DFT results

1. WRb<sub>2</sub>OCl<sub>5</sub> (I4mm, no. 107), +1.5% axial strain in the [001] direction: r²SCAN (remark: without LO-TO splitting) highest phonon wavenumber at q = 0 (without LO–TO splitting) 969 cm^-1
2. Ti<sub>2</sub>Nb<sub>2</sub>Ru intermetallic (R-3m, no. 166): MACE-MPA-0 (machine-learned potential) (remark: without LO-TO splitting) highest phonon wavenumber at q = 0 (without LO–TO splitting) 245 cm^-1
3. PbGe<sub>2</sub>SeTe<sub>2</sub> (P3m1, no. 156): r²SCAN+rVV10 (remark: without LO-TO splitting) highest phonon wavenumber at q = 0 (without LO–TO splitting) 179 cm^-1
4. ZrZnSn<sub>2</sub> intermetallic (P4/mmm, no. 123), same cell size and shape as ZrZnAl<sub>2</sub>: r²SCAN (remark: without LO-TO splitting) highest phonon wavenumber at q = 0 (without LO–TO splitting) 277 cm^-1
5. AuLaSeTe (R-3m, no. 166): GGA-PBEsol (remark: without LO-TO splitting) highest phonon wavenumber at q = 0 (without LO–TO splitting) 173 cm^-1
6. Al<sub>3</sub>Ni<sub>2</sub> intermetallic (Immm, no. 71): PET-MAD-S 1.6 (machine-learned potential) (remark: without LO-TO splitting) highest phonon wavenumber at q = 0 (without LO–TO splitting) 370 cm^-1
7. zirconium tantalum nitride ZrTaN<sub>2</sub> (P-3m1, no. 164): GGA-PBEsol (remark: without LO-TO splitting) highest phonon wavenumber at q = 0 (without LO–TO splitting) 512 cm^-1
8. ZnCuY<sub>2</sub>As<sub>2</sub>O<sub>2</sub> (P-4m2, no. 115), biaxial ε<sub>∥</sub> = +2.4%, (110) plane: r²SCAN (remark: without LO-TO splitting) highest phonon wavenumber at q = 0 (without LO–TO splitting) 547 cm^-1
9. Ga<sub>5</sub>InBAs<sub>7</sub> (R3m, no. 160), -3% axial strain in the [0001] direction: GGA-PBEsol (remark: without LO-TO splitting) highest phonon wavenumber at q = 0 (without LO–TO splitting) 641 cm^-1
10. KCN (potassium cyanide) (Pmmn, no. 59), +4.5% shear deformation between [001] and [100]: GGA-PBEsol (remark: without LO-TO splitting) highest phonon wavenumber at q = 0 (without LO–TO splitting) 2097 cm^-1
11. RePt8 (I4/mmm): HSE06 (remark: without LO-TO splitting) highest phonon wavenumber at q = 0 (without LO–TO splitting) 182 cm^-1
12. 15R-silicon carbide (R3m, no. 160): SevenNet-l3i5 (machine-learned potential) (remark: without LO-TO splitting) highest phonon wavenumber at q = 0 (without LO–TO splitting) 898 cm^-1; vs observed: highest zone-centre phonon 965 cm⁻¹ (15R, Raman)
13. cadmium zinc telluride CdZnTe<sub>2</sub> (Pmm2, no. 25): HSE06 (remark: without LO-TO splitting) highest phonon wavenumber at q = 0 (without LO–TO splitting) 189 cm^-1
14. zirconium germanide Zr<sub>2</sub>Ge (I4/mcm, no. 140): rev-vdW-DF2 (remark: without LO-TO splitting) highest phonon wavenumber at q = 0 (without LO–TO splitting) 257 cm^-1
15. NaBa4B3N6 (Im-3m): GGA-PBEsol (remark: without LO-TO splitting) highest phonon wavenumber at q = 0 (without LO–TO splitting) 1636 cm^-1
16. Zn<sub>2</sub>Ba<sub>4</sub>Sb<sub>3</sub>P (Cm, no. 8): GGA-PBEsol (remark: without LO-TO splitting) highest phonon wavenumber at q = 0 (without LO–TO splitting) 244 cm^-1
17. WGe<sub>2</sub> (tungsten digermanide) (I4/mmm, no. 139): BEEF-vdW (remark: without LO-TO splitting) highest phonon wavenumber at q = 0 (without LO–TO splitting) 260 cm^-1
18. CuRb<sub>2</sub>Br<sub>3</sub>Cl (Amm2, no. 38), same cell size and shape as Rb<sub>2</sub>AgBr<sub>3</sub>Cl: r²SCAN (remark: without LO-TO splitting) highest phonon wavenumber at q = 0 (without LO–TO splitting) 271 cm^-1
19. calcium silver sulfide CaAg<sub>2</sub>S<sub>2</sub> (P-3m1, no. 164): GGA-PBEsol (remark: without LO-TO splitting) highest phonon wavenumber at q = 0 (without LO–TO splitting) 259 cm^-1
20. MoSbAs (C2/m): r²SCAN (remark: without LO-TO splitting) highest phonon wavenumber at q = 0 (without LO–TO splitting) 261 cm^-1
21. tetragonal rutile tin dioxide, -3% axial strain in the [110] direction: GGA-PBEsol (remark: without LO-TO splitting) highest phonon wavenumber at q = 0 (without LO–TO splitting) 770 cm^-1; vs observed: unstrained SnO2 (P42/mnm): highest zone-centre phonon 781 cm⁻¹ (Raman)
22. Sr2HfS4 (Pbam), -1% uniaxial strain along [010]: r²SCAN (remark: without LO-TO splitting) highest phonon wavenumber at q = 0 (without LO–TO splitting) 338 cm^-1
23. Li<sub>2</sub>MgGa intermetallic (Fm-3m, no. 225): vdW-DF-cx (remark: without LO-TO splitting) highest phonon wavenumber at q = 0 (without LO–TO splitting) 356 cm^-1
24. GaSiIO6 (P312): GGA-PBEsol (remark: without LO-TO splitting) highest phonon wavenumber at q = 0 (without LO–TO splitting) 689 cm^-1
25. SrThBr6 (R-3), -1% biaxial strain in the (0001) plane: GGA-PBEsol (remark: without LO-TO splitting) highest phonon wavenumber at q = 0 (without LO–TO splitting) 187 cm^-1
26. Y<sub>2</sub>AgCu intermetallic (P4/mmm, no. 123): PET-MAD-S 1.6 (machine-learned potential) (remark: without LO-TO splitting) highest phonon wavenumber at q = 0 (without LO–TO splitting) 167 cm^-1
27. Al<sub>2</sub>Ga<sub>3</sub>As<sub>3</sub>P<sub>2</sub> (Cm, no. 8), +2.25% shear deformation between [001] and [010]: HSE06 (remark: without LO-TO splitting) highest phonon wavenumber at q = 0 (without LO–TO splitting) 435 cm^-1
28. copper cadmium gallium selenide CuCd<sub>2</sub>GaSe<sub>4</sub> (I-4, no. 82): HSE12s (remark: without LO-TO splitting) highest phonon wavenumber at q = 0 (without LO–TO splitting) 249 cm^-1
29. TlAgSSe (I2<sub>1</sub>2<sub>1</sub>2<sub>1</sub>, no. 24): GGA-PBEsol (remark: without LO-TO splitting) highest phonon wavenumber at q = 0 (without LO–TO splitting) 259 cm^-1
30. wurtzite-stannite Cu<sub>2</sub>MgSiSe<sub>4</sub>, +4.5% shear deformation between [010] and [100]: r²SCAN (remark: without LO-TO splitting) highest phonon wavenumber at q = 0 (without LO–TO splitting) 414 cm^-1
31. Ga<sub>3</sub>InP<sub>2</sub>Sb<sub>2</sub> (R3m, no. 160): GGA-PBEsol (remark: without LO-TO splitting) highest phonon wavenumber at q = 0 (without LO–TO splitting) 351 cm^-1
32. tetragonal Ni<sub>3</sub>Ta, biaxial ε<sub>∥</sub> = -2.4%, (001) plane: PET-OMat-S (machine-learned potential) (remark: without LO-TO splitting) highest phonon wavenumber at q = 0 (without LO–TO splitting) 264 cm^-1